Simulation summary

FeCo5O8 (R-3m) by PBE+U -> total magnetic moment per atom 0.00 μB/atom
Si2CGe (Cm) by r2SCAN -> mean atomic volume 14.6 Å3/atom
Mg3Ag4In (R-3m), -0.5% (0001) biaxial strain by vdW-DF2 -> density of states within about 0.2 eV of the Fermi energy 0.279 states/eV per atom
Ba2HfZrO6 (P4/mmm) by PBEsol -> arithmetic mean of the Voigt and Reuss shear moduli 103.4 GPa, isotropic Young's modulus in the Voigt–Reuss–Hill (VRH) scheme 257.6 GPa, elastic tensor component C11 339.1 GPa, elastic tensor component C12 83.59 GPa, elastic tensor component C13 83.48 GPa
TiPt2Se6 (P-3m1) by PBEsol -> density of states within about 0.2 eV of the Fermi energy 0.262 states/eV per atom
In3TeSeS (Cm) by PET-MAD-S 1.6+D3(BJ) (machine-learned potential) -> mean atomic volume 30.7 Å3/atom
InGaO3 (R32), biaxially strained by +3% in the (10-10) plane, cell otherwise fixed by HSE06@PBE -> computed bandgap 2.68 eV [experiment: unstrained InGaO3 (β-Ga2O3 type, C2/m): band gap = 3.3 eV (approximate)]
SrLaGaO4 (I4mm), -0.75% biaxial strain in the (110) plane by PET-OMat-S+D3(BJ) (machine-learned potential) -> mean atomic volume 13.3 Å3/atom
alpha-cristobalite silica (P41212), uniaxial [100] strain of +2.4% by PBEsol -> cell parameter along the c axis 7.076 Å, density 2.162 g/cm^3, avg. NN distance rNN 1.619 Å, minimum distance from Si to its nearest neighbors 1.618 Å, longest Si bond length in the first coordination shell 1.620 Å, mean strain normal to the load axis 0.295 % [experiment: unstrained SiO2 (cristobalite, P41212): density = 2.3 g/cm³ (listed as specific gravity); unstrained SiO2 (α-cristobalite, P41212): a = 4.973, c = 6.924 Å]
Sn3SiO8 (C2/m), +0.5% (001) biaxial strain by r2SCAN -> lattice parameter a 9.164 Å, length of lattice vector b 6.196 Å, cell parameter along the c axis 4.642 Å, density 6.454 g/cm^3, avg. NN distance rNN 1.902 Å, minimum distance from Sn to its nearest neighbors 1.999 Å
MgZnO2 (P3m1) by PBEsol -> density 4.270 g/cm^3, avg. NN distance rNN 1.971 Å, lattice parameter a 3.265 Å, cell parameter along the c axis 5.125 Å, min. NN distance for Zn 1.976 Å
TaCo (Pm-3m) by PBE (remark: not the ground state) -> total magnetic moment per atom 0.87 μB/atom
NiAl6 (R-3m), -3.6% biaxial strain in the (0001) plane by PBEsol -> density of states within about 0.2 eV of the Fermi energy 0.381 states/eV per atom, energy difference ΔE with respect to the unstrained lattice 25.73 meV/atom, average in-plane normal stress (+ tensile, − compressive) -7.976 GPa
Co2CuAl2 (R-3m), -3.6% (0001) biaxial strain by EAM (force field) -> energy difference ΔE with respect to the unstrained lattice 19.76 meV/atom, average in-plane normal stress (+ tensile, − compressive) -7.244 GPa
GaAl3B2As6 (Cm), -1.5% (001) biaxial strain by PBE -> longest Al bond length in the first coordination shell 2.523 Å, lattice strain perpendicular to the (001) planes 0.914 %
In4Se3S (P3m1), +4.5% shear strain between [11-20] and [0001] by r²SCAN+D3(BJ) -> energy difference ΔE with respect to the unstrained lattice 1.493 meV/atom, τ_shear 0.344 GPa
monoclinic Ba2BiTaO6, -1.5% (100) biaxial strain by WC -> energy difference ΔE with respect to the unstrained lattice 6.625 meV/atom, average in-plane normal stress (+ tensile, − compressive) -4.592 GPa
Mg2CoV2O8 (Cmce) by r2SCAN -> total magnetic moment per atom 0.23 μB/atom
NbMoN2 (P-3m1), P-3m1 order with 62% unlike pairs by PBEsol -> E_form -0.96 eV per atom
Pd2Co3 (R-3m) by PBEsol -> density of states within about 0.2 eV of the Fermi energy 0.989 states/eV per atom, spin polarisation of the electronic states near the Fermi level -68.04 %, maximum local spin moment 1.887 μB
GeSi5 (P2/m), under 2 GPa by PBEsol -> lowest q = 0 optical phonon frequency ν_opt (minus sign if imaginary) 75.25 cm^-1
Mg2SSe (P-4m2), uniaxial ε_[001] = +1.6%, ε⊥ = 0 by PBEsol -> low-frequency dielectric constant 7.1
Ta2TiN3 (P-6) by PET-OMat-S (machine-learned potential) (remark: without LO-TO splitting) -> highest optical phonon frequency at Γ 668 cm^-1
Hf2CO2 (I4/mmm) by PBE+D3(BJ) -> computed bandgap 0.00 eV
InGaSb2 (P3m1), -1% (0001) biaxial strain by LDA -> mean atomic volume 30.3 Å3/atom
CrNbN2 (Fd-3m) by PBEsol -> VRH Poisson's ratio 0.326, polycrystalline longitudinal elastic wave velocity vl 7.811 km/s, shear sound speed (polycrystalline) 3.973 km/s, Debye temperature from elastic constants 626.1 K
K2GeAs2 (Ibam), biaxially strained by +3% in the (001) plane, cell otherwise fixed by HSE06@PBE -> computed lowest direct bandgap 1.629 eV
SnSi5C6 (P3m1), uniaxial [0001] strain of +0.8% by PBE0@PBE -> computed lowest direct bandgap 4.025 eV
ScGeSbTe4 (Cmme), -0.8% (001) biaxial strain by PBE -> lattice parameter a 8.395 Å, length of lattice vector b 11.74 Å, cell parameter along the c axis 8.643 Å, density 5.848 g/cm^3, avg. NN distance rNN 2.954 Å, minimum distance from Sc to its nearest neighbors 2.934 Å
BiVSe4 (P-6m2) by LDA (remark: doubtful: it includes the strain energy of another functional's geometry) -> E_form -0.25 eV per atom
Ni2HfTiO6 (R3), -0.8% (0001) biaxial strain by PBEsol -> total magnetic moment per atom 0.40 μB/atom
thortveitite-type Mg2As2O7 (C2/m) by PBE -> density 3.813 g/cm^3, avg. NN distance rNN 1.777 Å, lattice parameter a 6.614 Å, length of lattice vector b 8.675 Å, cell parameter along the c axis 4.842 Å, cell angle beta (conventional cell) 103.3 degrees [experiment: density = 4.004 g/cm³ (thortveitite type, X-ray density), a = 6.567, b = 8.524, c = 4.739 Å (X-ray diffraction, on the paper's own axes)]